DD-RSH-CAM predicts that Mg3Te2Se (space group Cc) (against: CdTe) has a computed band gap by DD-RSH-CAM of 3.88 eV. DD-RSH-CAM gives monoclinic Mg$_5$O$_6$Zn (space group C2/m, No. 12) a computed band gap by DD-RSH-CAM of 7.44 eV. DD-RSH-CAM gives cubic AgAsF$_6$ (space group Fm-3m, No. 225) a computed band gap by DD-RSH-CAM of 8.41 eV. DD-RSH-CAM predicts that monoclinic Ca$_3$Ga$_2$N$_4$ (space group C2/c, No. 15) has a computed band gap by DD-RSH-CAM of 3.59 eV. DD-RSH-CAM gives monoclinic BeN$_4$Si$_2$Zn (space group Pc, No. 7) (atoms: as cut) a computed band gap by DD-RSH-CAM of 6.86 eV. DD-RSH-CAM gives cubic Mg$_3$S$_4$Zn (space group P-43m, No. 215) a computed band gap by DD-RSH-CAM of 5.10 eV. DD-RSH-CAM predicts that monoclinic KNaO$_3$Ti (space group C2/c, No. 15) has a computed band gap by DD-RSH-CAM of 7.89 eV. Measurements on MgN2Si (Pna21) find a band gap of 5.6 eV (X-ray emission and absorption). DD-RSH-CAM gives beta-NaFeO2-type MgN$_2$Si (atoms: as cut) a computed band gap by DD-RSH-CAM of 6.49 eV. DD-RSH-CAM gives tetragonal CaGeLi$_2$O$_4$ (space group I-42m, No. 121) a computed band gap by DD-RSH-CAM of 8.20 eV. DD-RSH-CAM gives wurtzite MgS (space group P6$_3$mc, No. 186) a computed band gap by DD-RSH-CAM of 5.78 eV. Measurements on CuGaS2 (I-42d) find a band gap of 2.5 eV (chalcopyrite, 298 K). DD-RSH-CAM gives chalcopyrite CuGaS2 (space group I-42d) a computed band gap by DD-RSH-CAM of 2.80 eV. DD-RSH-CAM predicts that monoclinic AlCuSTe (space group Cc, No. 9) has a computed band gap by DD-RSH-CAM of 2.93 eV. DD-RSH-CAM predicts that K2Si4O9 (space group P-1) has a computed band gap by DD-RSH-CAM of 9.47 eV. In the lab, Ga2Te5 (I4/m) shows a smallest direct gap of 1.36 eV (film, optical absorption corrected for scattering). DD-RSH-CAM predicts that tetragonal Ga$_2$Te$_5$ (space group I4/m, No. 87) has a computed band gap by DD-RSH-CAM of 1.55 eV. DD-RSH-CAM gives cubic Ba$_2$INaO$_6$ (space group Fm-3m, No. 225) a computed band gap by DD-RSH-CAM of 6.50 eV. DD-RSH-CAM gives trigonal CsK$_2$O$_8$P$_2$Sc (space group P-3m1, No. 164) a computed band gap by DD-RSH-CAM of 8.98 eV. DD-RSH-CAM predicts that monoclinic Ga$_2$MgN$_4$Sn (space group Pc, No. 7) has a computed band gap by DD-RSH-CAM of 3.01 eV. DD-RSH-CAM predicts that trigonal As$_2$CaZn$_2$ (space group P-3m1, No. 164) has a computed band gap by DD-RSH-CAM of 1.32 eV. DD-RSH-CAM gives MgAl2O4 spinel (space group Fd-3m) a computed band gap by DD-RSH-CAM of 9.40 eV. DD-RSH-CAM gives orthorhombic MgTe$_2$Zn (space group Pmn2$_1$, No. 31) a computed band gap by DD-RSH-CAM of 3.28 eV. DD-RSH-CAM predicts that rhombohedral C$_2$MgO$_6$Tl$_2$ (space group R-3, No. 148) has a computed band gap by DD-RSH-CAM of 4.62 eV. DD-RSH-CAM gives sodalite-type Al$_6$Ca$_4$O$_{13}$ a computed band gap by DD-RSH-CAM of 7.98 eV. DD-RSH-CAM predicts that tetragonal BaO$_4$W has a computed band gap by DD-RSH-CAM of 8.30 eV. DD-RSH-CAM gives orthorhombic Ag$_2$Cs$_2$Te$_4$Zr (space group C222, No. 21) a computed band gap by DD-RSH-CAM of 2.23 eV.